{"formula": "cubic SnTe", "xc": "r2SCAN", "arithmetic mean of the Voigt and Reuss shear moduli [GPa]": 26.93, "VRH-averaged elastic modulus E [GPa]": 67.08, "C11 [GPa]": 123.3, "C12 [GPa]": 4.23, "C44 [GPa]": 14.80, "νH": 0.245, "expt.": "shear modulus 20.8 GPa (isotropic average of measured elastic constants), Young's modulus 51.2 GPa (ultrasonic pulse echo), C11 112.5 GPa (298 K), C12 2.1 GPa (298 K), C44 9.7 GPa (single crystal), Poisson's ratio 0.267 (isotropic average of measured elastic constants)"}
{"formula": "Ba2TiNbO6", "sg": "P4/mmm", "xc": "MACE-MPA-0 (machine-learned potential)", "arithmetic mean of the Voigt and Reuss shear moduli [GPa]": 87.56, "VRH-averaged elastic modulus E [GPa]": 221.7, "C11 [GPa]": 285.7, "C12 [GPa]": 96.83, "C13 [GPa]": 98.71, "C33 [GPa]": 263.2}
{"formula": "NbF5", "sg": "I4/m", "xc": "PBE+D3(BJ)", "arithmetic mean of the Voigt and Reuss shear moduli [GPa]": 14.96, "VRH-averaged elastic modulus E [GPa]": 36.03, "C11 [GPa]": 12.86, "C12 [GPa]": 6.08, "C13 [GPa]": 3.76}
{"formula": "In3As2Sb", "sg": "I-4m2", "xc": "PBEsol", "arithmetic mean of the Voigt and Reuss shear moduli [GPa]": 24.26, "VRH-averaged elastic modulus E [GPa]": 62.95, "C11 [GPa]": 89.41, "C12 [GPa]": 25.42, "C13 [GPa]": 41.02, "C33 [GPa]": 72.56}
{"formula": "CdFe2O4", "sg": "I41/amd", "xc": "PBEsol", "arithmetic mean of the Voigt and Reuss shear moduli [GPa]": 36.48, "VRH-averaged elastic modulus E [GPa]": 101.4, "highest spin moment of any atom [Bohr magnetons]": 3.653, "νH": 0.389, "longitudinal sound speed in the polycrystalline material [km s⁻¹]": 5.841, "transverse sound velocity vt of the polycrystalline aggregate [km s⁻¹]": 2.486}
{"formula": "Ir3Ru2Si10", "sg": "I4/mmm", "xc": "PET-OMat-S (machine-learned potential)", "arithmetic mean of the Voigt and Reuss shear moduli [GPa]": 40.56, "VRH-averaged elastic modulus E [GPa]": 113.2, "C11 [GPa]": 256.9, "C12 [GPa]": 126.8, "C13 [GPa]": 153.2, "C33 [GPa]": 235.9}
{"formula": "NbTaN2", "sg": "Imm2", "xc": "PET-MAD-S 1.6+D3(BJ) (machine-learned potential)", "arithmetic mean of the Voigt and Reuss shear moduli [GPa]": 231.0, "VRH-averaged elastic modulus E [GPa]": 551.1, "νH": 0.193, "longitudinal sound speed in the polycrystalline material [km s⁻¹]": 7.207, "transverse sound velocity vt of the polycrystalline aggregate [km s⁻¹]": 4.446, "θD from the mean sound velocity [K]": 662.2}
{"formula": "Sn2GeC", "sg": "P3m1", "xc": "SevenNet-l3i5 (machine-learned potential)", "arithmetic mean of the Voigt and Reuss shear moduli [GPa]": 20.73, "VRH-averaged elastic modulus E [GPa]": 56.65, "C11 [GPa]": 90.84, "C12 [GPa]": 51.12, "C13 [GPa]": 57.45, "C33 [GPa]": 136.4}
{"formula": "PbSi4Ge5", "sg": "Cm", "xc": "PET-OMat-S (machine-learned potential)", "arithmetic mean of the Voigt and Reuss shear moduli [GPa]": 39.10, "VRH-averaged elastic modulus E [GPa]": 96.63}
{"formula": "rock salt InN", "sg": "Fm-3m", "xc": "rVV10", "arithmetic mean of the Voigt and Reuss shear moduli [GPa]": 91.78, "VRH-averaged elastic modulus E [GPa]": 228.9, "C11 [GPa]": 239.2, "C12 [GPa]": 106.4, "C44 [GPa]": 114.0, "νH": 0.247}
{"formula": "Zr3Nb3C2N4", "sg": "P4mm", "xc": "PET-MAD-S 1.6 (machine-learned potential)", "arithmetic mean of the Voigt and Reuss shear moduli [GPa]": 122.9, "VRH-averaged elastic modulus E [GPa]": 309.4, "C11 [GPa]": 375.5, "C12 [GPa]": 195.6, "C13 [GPa]": 86.58, "C33 [GPa]": 437.5}
{"formula": "Pb2Cs2Br3I3", "sg": "Pmmm", "xc": "PET-OMat-S (machine-learned potential)", "arithmetic mean of the Voigt and Reuss shear moduli [GPa]": 7.08, "VRH-averaged elastic modulus E [GPa]": 18.64}
{"formula": "InSc3N4", "sg": "Pm-3m", "xc": "PET-OMAD-S (machine-learned potential)", "arithmetic mean of the Voigt and Reuss shear moduli [GPa]": 136.8, "VRH-averaged elastic modulus E [GPa]": 333.6, "C11 [GPa]": 366.4, "C12 [GPa]": 113.7, "C44 [GPa]": 144.3, "νH": 0.219}
{"formula": "TiHfSr2O6", "sg": "P4/m", "xc": "MACE-MPA-0 (machine-learned potential)", "arithmetic mean of the Voigt and Reuss shear moduli [GPa]": 100.9, "VRH-averaged elastic modulus E [GPa]": 250.8, "C11 [GPa]": 276.0, "C12 [GPa]": 85.96, "C13 [GPa]": 104.8, "C33 [GPa]": 328.6}
{"formula": "GaP", "sg": "F-43m", "case": "on the lattice of GaAs", "xc": "r2SCAN", "arithmetic mean of the Voigt and Reuss shear moduli [GPa]": 48.79, "VRH-averaged elastic modulus E [GPa]": 110.1, "C11 [GPa]": 99.97, "C12 [GPa]": 24.09, "C44 [GPa]": 57.74, "expt.": "unstrained GaP (F-43m): shear modulus 56.5 GPa, Young's modulus 142 GPa; unstrained GaP (cubic, F-43m): C44 71.6 GPa (single crystal, 298 K); unstrained GaP (zinc blende, F-43m): C11 143.9 GPa, C12 62.03 GPa (300 K)"}
{"formula": "pyrite-type RuSe2", "xc": "PBE+D3(BJ)", "arithmetic mean of the Voigt and Reuss shear moduli [GPa]": 100.4, "VRH-averaged elastic modulus E [GPa]": 247.4, "C11 [GPa]": 335.7, "C12 [GPa]": 62.43, "C44 [GPa]": 81.60}
{"formula": "HfP2S6", "sg": "Fdd2", "xc": "PET-MAD-S 1.6 (machine-learned potential)", "arithmetic mean of the Voigt and Reuss shear moduli [GPa]": 6.39, "VRH-averaged elastic modulus E [GPa]": 16.41, "νH": 0.284, "longitudinal sound speed in the polycrystalline material [km s⁻¹]": 2.701, "transverse sound velocity vt of the polycrystalline aggregate [km s⁻¹]": 1.484, "θD from the mean sound velocity [K]": 163.2}
{"formula": "CaF2-type Al2Pt", "xc": "PET-OMat-S (machine-learned potential)", "arithmetic mean of the Voigt and Reuss shear moduli [GPa]": 20.03, "VRH-averaged elastic modulus E [GPa]": 57.19, "C11 [GPa]": 151.0, "C12 [GPa]": 122.7, "C44 [GPa]": 25.27}
{"formula": "WSO6", "sg": "P4/mmm", "xc": "PET-OMat-S (machine-learned potential)", "arithmetic mean of the Voigt and Reuss shear moduli [GPa]": 113.0, "VRH-averaged elastic modulus E [GPa]": 272.3, "C11 [GPa]": 444.0, "C12 [GPa]": 25.25, "C13 [GPa]": -0.79, "C33 [GPa]": 448.1}
{"formula": "ZnCl2", "sg": "R-3m", "xc": "LDA", "arithmetic mean of the Voigt and Reuss shear moduli [GPa]": 14.06, "VRH-averaged elastic modulus E [GPa]": 36.25, "C11 [GPa]": 89.35, "C12 [GPa]": 33.48, "C13 [GPa]": 10.04}
{"formula": "MoHfLiNaO6", "sg": "R3", "xc": "PET-MAD-S 1.6+D3(BJ) (machine-learned potential)", "arithmetic mean of the Voigt and Reuss shear moduli [GPa]": 58.23, "VRH-averaged elastic modulus E [GPa]": 146.1, "C11 [GPa]": 181.7, "C12 [GPa]": 51.79, "C13 [GPa]": 57.86, "C33 [GPa]": 194.4}
{"formula": "SbTaO4", "sg": "Cmmm", "xc": "PBEsol", "arithmetic mean of the Voigt and Reuss shear moduli [GPa]": 61.56, "VRH-averaged elastic modulus E [GPa]": 163.7, "νH": 0.330, "longitudinal sound speed in the polycrystalline material [km s⁻¹]": 5.669, "transverse sound velocity vt of the polycrystalline aggregate [km s⁻¹]": 2.856}
{"formula": "cubic GeTe", "sg": "Fm-3m", "xc": "SevenNet-0 (machine-learned potential)", "arithmetic mean of the Voigt and Reuss shear moduli [GPa]": 35.97, "VRH-averaged elastic modulus E [GPa]": 89.78, "C11 [GPa]": 169.4, "C12 [GPa]": 4.29, "C44 [GPa]": 19.04, "expt.": "GeTe (R3m): shear modulus 23.4 GPa (ultrasonic pulse-echo time of flight); GeTe (rhombohedral, R3m): Young's modulus 58.5 GPa (ceramic, 300 K, derived from ultrasonic sound velocities)"}
{"formula": "InRbS2", "sg": "I4/mcm", "xc": "MACE-MPA-0 (machine-learned potential)", "arithmetic mean of the Voigt and Reuss shear moduli [GPa]": 11.69, "VRH-averaged elastic modulus E [GPa]": 29.77, "C11 [GPa]": 38.11, "C12 [GPa]": 11.95, "C13 [GPa]": 4.42, "C33 [GPa]": 87.84}
{"formula": "ScInSe3", "sg": "P63/mmc", "xc": "PBEsol", "arithmetic mean of the Voigt and Reuss shear moduli [GPa]": 14.01, "VRH-averaged elastic modulus E [GPa]": 39.07, "C11 [GPa]": 82.90, "C12 [GPa]": 74.50, "C13 [GPa]": 29.78, "C33 [GPa]": 117.7}
{"formula": "Al4Sb3P", "sg": "P-43m", "xc": "PBEsol", "arithmetic mean of the Voigt and Reuss shear moduli [GPa]": 32.32, "VRH-averaged elastic modulus E [GPa]": 82.24, "C11 [GPa]": 90.32, "C12 [GPa]": 45.23, "C44 [GPa]": 41.13}
{"formula": "SnSi5", "sg": "P3m1", "xc": "PET-OMAD-S (machine-learned potential)", "arithmetic mean of the Voigt and Reuss shear moduli [GPa]": 37.95, "VRH-averaged elastic modulus E [GPa]": 97.55, "C11 [GPa]": 132.3, "C12 [GPa]": 49.50, "C13 [GPa]": 42.98, "C33 [GPa]": 145.4}
{"formula": "Zr2CaSrO6", "sg": "Cmmm", "xc": "rigid-ion Morse (force field)", "arithmetic mean of the Voigt and Reuss shear moduli [GPa]": 98.66, "VRH-averaged elastic modulus E [GPa]": 247.9, "relative total energy (P4/mmm phase taken as zero) [meV atom⁻¹]": -42.49, "νH": 0.257, "longitudinal sound speed in the polycrystalline material [km s⁻¹]": 7.835, "transverse sound velocity vt of the polycrystalline aggregate [km s⁻¹]": 4.483}
{"formula": "InLiO2", "sg": "R-3m", "xc": "MACE-MPA-0 (machine-learned potential)", "arithmetic mean of the Voigt and Reuss shear moduli [GPa]": 42.75, "VRH-averaged elastic modulus E [GPa]": 111.4, "C11 [GPa]": 219.6, "C12 [GPa]": 78.11, "C13 [GPa]": 34.90, "C33 [GPa]": 143.0}
{"formula": "AlInPSb", "sg": "Pmm2", "case": "on the lattice of InGaPSb", "xc": "PBEsol", "arithmetic mean of the Voigt and Reuss shear moduli [GPa]": 29.34, "VRH-averaged elastic modulus E [GPa]": 75.85, "νH": 0.293, "longitudinal sound speed in the polycrystalline material [km s⁻¹]": 4.688, "transverse sound velocity vt of the polycrystalline aggregate [km s⁻¹]": 2.538}
{"formula": "CSi3", "sg": "P-4m2", "xc": "PET-OMAD-S (machine-learned potential)", "arithmetic mean of the Voigt and Reuss shear moduli [GPa]": 74.65, "VRH-averaged elastic modulus E [GPa]": 187.7, "C11 [GPa]": 198.4, "C12 [GPa]": 68.83, "C13 [GPa]": 99.03, "C33 [GPa]": 246.0}
{"formula": "AgCu2Ga", "sg": "P4/mmm", "xc": "MACE-MPA-0 (machine-learned potential)", "remark": "doubtful: it relaxed to a cell whose proportions differ from the given one's by over 8%", "arithmetic mean of the Voigt and Reuss shear moduli [GPa]": 18.69, "VRH-averaged elastic modulus E [GPa]": 52.89, "C11 [GPa]": 103.3, "C12 [GPa]": 101.6, "C13 [GPa]": 100.7, "C33 [GPa]": 126.0}